{"compound": "orthorhombic VTaO4", "space_group": "Cmmm", "method": "PBEsol", "average volume per atom [A^3/atom]": 10.9}
{"compound": "chalcopyrite MgSiP2", "space_group": "I-42d", "method": "PBE", "average volume per atom [A^3/atom]": 21.2, "expt.": "volume 20.65 Å³/atom (diffraction)"}